- CaCo3Ti4O12 (space group Im-3): r²SCAN+U (remark: the magnetic order is undecided) maximum local magnetic moment 2.56 μB, magnetisation μ<sub>0M</sub> 0.51 T, ferromagnetic stabilization energy relative to the lowest competing magnetic order 0.0 meV per magnetic atom; vs lab value: ordered moment 3.76 μB (for Co, 1.6 K, neutron powder diffraction)
- Fe<sub>2</sub>Sr<sub>3</sub>O<sub>5</sub>Cl<sub>2</sub> (space group I4/mmm), carriers: holes: HSE06 (remark: or more, without spin-orbit coupling) largest principal hole effective mass (HSE06) 50 m₀